Relaxed structures from a DFT study of La on Pb's site in PbSe (Fm-3m)

They can include metastable forms and reference structures, such as a clean host or a free molecule. Learned potentials proposed many of the starting structures, and made any amorphous part.

A periodic cell (LaPb26Se27, charge +1), relaxed in r2SCAN+rVV10:
54
Lattice="9.2109 0 -9.2109 0 9.2109 -9.2109 9.2109 9.2109 0" pbc="T T T"
Se 9.197 9.209 -15.407
Se 12.284 12.276 -15.358
Pb 15.35 12.288 -15.355
Se 15.355 15.348 -15.362
Pb 12.292 15.35 -15.349
Se 9.214 6.145 -12.272
Se 6.147 9.211 -12.278
Pb 9.203 9.214 -12.277
Se 12.285 9.209 -12.291
Se 9.213 12.278 -12.274
Pb 12.284 12.286 -12.284
Se 15.354 12.276 -12.289
Pb 9.221 15.314 -12.306
Se 12.278 15.349 -12.287
Pb 15.357 15.347 -12.287
Se 9.21 3.012 -9.217
Pb 6.114 3.107 -9.212
Se 6.155 6.146 -9.217
Se 12.267 6.144 -9.223
Pb 9.218 6.154 -9.21
Se 3.025 9.207 -9.233
Pb 6.15 9.215 -9.224
Se 9.21 9.211 -9.216
Pb 12.273 9.215 -9.205
Se 15.4 9.212 -9.206
Se 6.157 12.278 -9.216
Pb 9.213 12.285 -9.216
Se 12.269 12.277 -9.217
Pb 6.121 15.315 -9.207
Pb 12.31 15.317 -9.209
Se 9.21 15.407 -9.222
La 9.215 18.413 -9.217
Se 9.206 6.143 -6.163
Pb 9.223 9.214 -6.155
Se 12.275 9.213 -6.153
Se 9.211 12.276 -6.163
Pb 6.108 0 -6.107
Pb 3.075 3.081 -6.141
Se 6.144 3.073 -6.147
Pb 9.21 3.105 -6.117
Pb 0.006 6.107 -6.115
Se 3.074 6.141 -6.147
Pb 6.141 6.137 -6.134
Pb 3.111 9.21 -6.107
Se 6.142 9.211 -6.146
Pb 3.111 0.002 -3.109
Pb 0.007 3.107 -3.102
Se 3.072 3.072 -3.078
Pb 6.141 3.075 -3.075
Pb 3.084 6.134 -3.075
Se 6.141 6.141 -3.079
Pb 6.105 9.209 -3.116
Se 9.23 9.21 -3.03
Pb 3.098 3.107 -0.007

A periodic cell (LaPb63Se64, charge +1), relaxed in r2SCAN+rVV10:
128
Lattice="-12.2813 0 12.2813 0 12.2813 12.2813 -12.2813 12.2813 0" pbc="T T T"
La -0.002 0.004 -0.001
Pb -3.094 3.096 0.002
Pb -6.141 6.141 0.002
Pb -9.181 9.181 0.003
Se -12.283 12.28 3.006
Pb -3.099 -0.001 3.1
Pb -6.144 3.075 3.078
Se -3.07 3.07 3.073
Pb 0 3.099 3.097
Pb -9.205 6.136 3.079
Se -6.14 6.14 3.07
Pb -3.075 6.144 3.079
Pb -12.281 9.181 3.103
Se -9.211 9.211 3.072
Pb -6.137 9.207 3.079
Pb -9.179 12.281 3.104
Pb -9.205 3.076 6.14
Se -6.14 3.068 6.143
Pb -3.075 3.076 6.147
Pb -12.281 6.141 6.143
Se -9.212 6.14 6.143
Pb -6.14 6.14 6.143
Se -3.068 6.14 6.143
Pb -15.354 9.204 6.148
Se -12.28 9.209 6.146
Pb -9.205 9.207 6.148
Se -6.14 9.213 6.144
Pb -3.074 9.206 6.141
Pb -18.421 12.281 6.143
Se -15.353 12.281 6.147
Se -9.209 12.281 6.145
Pb -6.141 12.281 6.142
Se -12.281 15.353 6.144
Pb -12.281 18.422 6.143
Pb -12.28 12.28 6.172
Pb -9.182 0 9.184
Pb -12.28 3.097 9.188
Se -9.21 3.07 9.212
Pb -6.136 3.076 9.208
Se -12.28 6.142 9.218
Pb -9.204 6.144 9.209
Se -6.14 6.14 9.215
Pb -3.075 6.136 9.208
Pb -18.417 9.205 9.211
Se -15.348 9.214 9.216
Pb -12.279 9.207 9.212
Se -9.211 9.213 9.216
Pb -6.142 9.206 9.21
Se -3.068 9.21 9.215
Se -18.417 12.281 9.211
Pb -15.355 12.281 9.208
Se -12.279 12.281 9.209
Pb -9.206 12.281 9.208
Se -6.141 12.281 9.212
Pb -3.097 12.281 9.186
Se -15.349 15.347 9.215
Se -9.212 15.349 9.215
Pb -12.28 15.355 9.212
Se -12.28 18.419 9.218
Pb -12.279 21.464 9.186
Se -12.281 3.006 12.284
Pb -9.186 3.099 12.283
Se -15.346 6.142 12.284
Se -9.215 6.143 12.284
Pb -12.28 6.165 12.284
Se -18.419 9.209 12.284
Pb -15.354 9.207 12.285
Se -12.281 9.198 12.284
Pb -9.206 9.207 12.285
Se -6.142 9.209 12.285
Se -21.558 12.279 12.281
Pb -18.393 12.28 12.284
Se -15.355 12.281 12.284
Pb -12.281 12.281 12.283
Se -9.205 12.281 12.282
Pb -6.165 12.28 12.284
Se -3.003 12.28 12.286
Se -18.42 15.353 12.283
Pb -15.353 15.355 12.284
Se -12.281 15.362 12.283
Pb -9.209 15.356 12.284
Se -6.142 15.353 12.283
Pb -18.421 18.422 12.283
Se -15.345 18.419 12.284
Pb -12.28 18.392 12.285
Se -9.216 18.419 12.283
Pb -15.378 21.464 12.285
Se -12.28 21.555 12.284
Se -12.281 6.143 15.349
Se -12.281 18.419 15.348
Se -15.349 9.213 15.353
Pb -12.28 9.206 15.359
Se -9.212 9.215 15.352
Se -18.418 12.281 15.355
Pb -15.356 12.281 15.358
Se -12.282 12.281 15.359
Pb -9.205 12.281 15.36
Se -6.145 12.281 15.356
Se -15.35 15.348 15.352
Se -9.212 15.347 15.351
Se -21.493 15.352 15.353
Pb -18.419 15.355 15.36
Pb -12.281 15.356 15.356
Pb -21.486 18.425 15.36
Se -18.421 18.421 15.352
Pb -15.356 18.418 15.361
Pb -18.423 21.486 15.36
Se -15.351 21.492 15.354
Se -12.28 9.208 18.422
Se -15.352 12.281 18.422
Pb -12.28 12.28 18.398
Se -9.207 12.281 18.419
Se -18.421 15.349 18.424
Pb -21.486 15.355 18.427
Pb -15.356 15.356 18.422
Se -12.281 15.353 18.422
Se -21.493 18.422 18.424
Pb -18.421 18.421 18.424
Se -15.349 18.421 18.424
Pb -21.486 21.487 18.423
Se -18.421 21.494 18.425
Pb -18.424 15.355 21.489
Se -15.351 15.352 21.494
Pb -21.485 18.419 21.49
Se -18.421 18.421 21.496
Pb -15.356 18.425 21.489
Se -21.491 21.491 21.495
Se -12.277 12.279 21.56

A periodic cell (LaPb26Se27, charge +1), relaxed in HSE06:
54
Lattice="9.2109 0 -9.2109 0 9.2109 -9.2109 9.2109 9.2109 0" pbc="T T T"
Se 9.192 9.208 -15.413
Se 12.279 12.276 -15.362
Se 15.354 15.353 -15.362
Pb 15.346 12.288 -15.347
Pb 12.297 15.342 -15.343
Se 9.208 6.137 -12.279
Se 6.141 9.209 -12.29
Pb 9.206 9.211 -12.277
Se 12.288 9.21 -12.293
Se 9.212 12.283 -12.274
Pb 12.292 12.288 -12.293
Se 15.356 12.276 -12.284
Pb 9.222 15.326 -12.297
Pb 15.35 15.34 -12.29
Se 12.278 15.352 -12.287
Se 9.211 3.002 -9.219
Pb 6.127 3.098 -9.212
Pb 12.299 3.098 -9.217
Se 6.151 6.137 -9.221
Pb 9.217 6.146 -9.211
Se 12.27 6.136 -9.218
Se 3.015 9.209 -9.238
Pb 6.15 9.212 -9.223
Se 9.212 9.212 -9.218
Pb 12.276 9.213 -9.206
Se 15.409 9.213 -9.196
Se 6.154 12.285 -9.219
Pb 9.214 12.285 -9.213
Se 12.27 12.284 -9.217
Pb 6.131 15.326 -9.207
Pb 12.303 15.327 -9.213
Se 9.211 15.418 -9.218
Se 3.066 6.144 -6.152
Se 9.213 6.137 -6.161
Pb 9.222 9.214 -6.154
Se 9.214 12.284 -6.16
Pb 6.117 0.001 -6.117
Pb 3.082 3.083 -6.135
Se 6.146 3.068 -6.15
Pb 9.21 3.097 -6.128
Pb 6.139 6.135 -6.131
Pb 3.107 9.213 -6.11
Se 6.136 9.21 -6.142
Se 12.285 9.21 -6.145
Pb 9.215 15.326 -6.124
Pb 3.101 0.001 -3.101
Pb 0.006 3.098 -3.091
Se 3.069 3.068 -3.074
Pb 6.136 3.082 -3.082
Pb 3.087 6.135 -3.078
Se 6.144 6.144 -3.075
Pb 6.109 9.211 -3.109
Se 9.233 9.213 -3.021
La 9.213 9.208 -0.006

A periodic cell (LaPb26Se27, net moment 1 μB), relaxed in HSE06:
54
Lattice="9.2109 0 -9.2109 0 9.2109 -9.2109 9.2109 9.2109 0" pbc="T T T"
Se 9.201 9.22 -15.414
Se 12.281 12.273 -15.365
Pb 15.357 12.297 -15.354
Se 15.356 15.365 -15.37
Pb 12.298 15.345 -15.347
Pb 9.223 3.111 -12.302
Se 9.212 6.153 -12.296
Se 6.145 9.222 -12.288
Pb 9.211 9.217 -12.275
Se 12.285 9.216 -12.291
Se 9.211 12.281 -12.285
Pb 12.296 12.298 -12.291
Se 15.357 12.277 -12.291
Pb 9.22 15.326 -12.295
Pb 15.354 15.343 -12.295
Se 12.278 15.363 -12.292
Se 9.214 3.006 -9.221
Pb 6.135 3.114 -9.214
Pb 12.303 3.112 -9.217
Pb 9.219 6.141 -9.217
Se 6.138 6.155 -9.224
Se 12.276 6.159 -9.225
Se 3.023 9.22 -9.234
Pb 6.158 9.219 -9.224
Se 9.213 9.219 -9.22
Pb 12.271 9.221 -9.21
Se 15.405 9.216 -9.212
Se 6.151 12.281 -9.226
Pb 9.221 12.293 -9.215
Se 12.282 12.285 -9.224
Pb 6.14 15.323 -9.217
Pb 12.296 15.325 -9.215
Se 9.207 15.437 -9.228
Se 6.146 3.069 -6.155
Se 3.068 6.154 -6.157
Se 9.211 6.158 -6.162
Se 6.146 9.215 -6.155
Pb 9.226 9.22 -6.162
Se 12.282 9.213 -6.156
Se 9.213 12.284 -6.155
Pb 6.112 0.009 -6.113
Pb 3.091 3.093 -6.136
Pb 9.22 3.112 -6.132
Pb 6.144 6.137 -6.14
Pb 3.117 9.217 -6.107
Pb 9.222 15.324 -6.135
Pb 3.11 0.008 -3.113
Se 3.071 3.07 -3.081
Pb 6.142 3.093 -3.086
Pb 3.085 6.137 -3.081
Se 6.142 6.158 -3.082
Pb 6.109 9.215 -3.122
Se 9.226 9.216 -3.033
La 9.217 9.217 -0.015

A periodic cell (LaPb26Se27, charge +1), relaxed in DD-RSH-CAM:
54
Lattice="9.2109 0 -9.2109 0 9.2109 -9.2109 9.2109 9.2109 0" pbc="T T T"
Se 9.191 9.208 -15.411
Se 12.279 12.277 -15.362
Se 15.355 15.353 -15.362
Pb 15.346 12.288 -15.348
Pb 12.296 15.343 -15.343
Se 9.209 6.136 -12.278
Se 6.14 9.209 -12.291
Pb 9.207 9.211 -12.278
Se 12.289 9.21 -12.293
Se 9.212 12.284 -12.274
Pb 12.291 12.288 -12.292
Se 15.356 12.276 -12.284
Pb 9.222 15.327 -12.297
Pb 15.35 15.34 -12.29
Se 12.278 15.352 -12.287
Se 9.211 3.003 -9.219
Pb 6.128 3.097 -9.212
Pb 12.299 3.096 -9.217
Se 6.151 6.136 -9.221
Pb 9.217 6.145 -9.211
Se 12.27 6.135 -9.218
Se 3.017 9.208 -9.239
Pb 6.15 9.212 -9.223
Se 9.212 9.212 -9.218
Pb 12.276 9.213 -9.207
Se 15.407 9.213 -9.195
Se 6.154 12.286 -9.219
Pb 9.214 12.285 -9.213
Se 12.27 12.286 -9.217
Pb 6.131 15.327 -9.207
Pb 12.303 15.328 -9.213
Se 9.212 15.416 -9.218
Se 3.066 6.144 -6.152
Se 9.213 6.136 -6.161
Pb 9.221 9.213 -6.154
Se 9.214 12.285 -6.159
Pb 6.117 0.001 -6.117
Pb 3.082 3.083 -6.135
Se 6.146 3.069 -6.15
Pb 9.21 3.096 -6.129
Pb 6.14 6.136 -6.132
Pb 3.106 9.213 -6.112
Se 6.136 9.21 -6.142
Se 12.286 9.21 -6.144
Pb 9.215 15.327 -6.125
Pb 3.101 0.001 -3.101
Pb 0.006 3.097 -3.09
Se 3.069 3.068 -3.074
Pb 6.136 3.081 -3.082
Pb 3.086 6.135 -3.078
Se 6.144 6.144 -3.074
Pb 6.11 9.211 -3.108
Se 9.233 9.213 -3.023
La 9.213 9.208 -0.006

A periodic cell (LaPb26Se27, net moment 1 μB), relaxed in DD-RSH-CAM:
54
Lattice="9.2109 0 -9.2109 0 9.2109 -9.2109 9.2109 9.2109 0" pbc="T T T"
Se 9.2 9.22 -15.411
Se 12.282 12.274 -15.365
Pb 15.357 12.296 -15.355
Se 15.356 15.365 -15.37
Pb 12.298 15.346 -15.348
Pb 9.223 3.108 -12.3
Se 9.212 6.151 -12.296
Se 6.142 9.222 -12.29
Pb 9.211 9.217 -12.276
Se 12.285 9.216 -12.291
Se 9.211 12.283 -12.285
Pb 12.295 12.296 -12.291
Se 15.358 12.278 -12.291
Pb 9.22 15.328 -12.294
Pb 15.354 15.345 -12.295
Se 12.278 15.363 -12.292
Se 9.215 3.011 -9.221
Pb 6.137 3.111 -9.214
Pb 12.301 3.109 -9.217
Pb 9.218 6.141 -9.218
Se 6.137 6.153 -9.223
Se 12.276 6.157 -9.224
Se 3.027 9.221 -9.236
Pb 6.157 9.219 -9.224
Se 9.213 9.219 -9.22
Pb 12.272 9.222 -9.211
Se 15.401 9.216 -9.211
Se 6.151 12.283 -9.226
Pb 9.222 12.293 -9.215
Se 12.283 12.288 -9.224
Pb 6.141 15.326 -9.217
Pb 12.294 15.328 -9.215
Se 9.207 15.432 -9.228
Se 6.147 3.07 -6.155
Se 3.068 6.154 -6.157
Se 9.211 6.156 -6.161
Se 6.145 9.215 -6.154
Pb 9.225 9.22 -6.162
Se 12.285 9.213 -6.153
Se 9.213 12.286 -6.155
Pb 6.113 0.009 -6.115
Pb 3.091 3.092 -6.137
Pb 9.22 3.11 -6.134
Pb 6.144 6.138 -6.14
Pb 3.115 9.217 -6.11
Pb 9.221 15.327 -6.137
Pb 3.108 0.008 -3.111
Se 3.071 3.07 -3.08
Pb 6.142 3.092 -3.086
Pb 3.084 6.138 -3.08
Se 6.143 6.158 -3.082
Pb 6.111 9.215 -3.119
Se 9.228 9.216 -3.036
La 9.217 9.217 -0.015
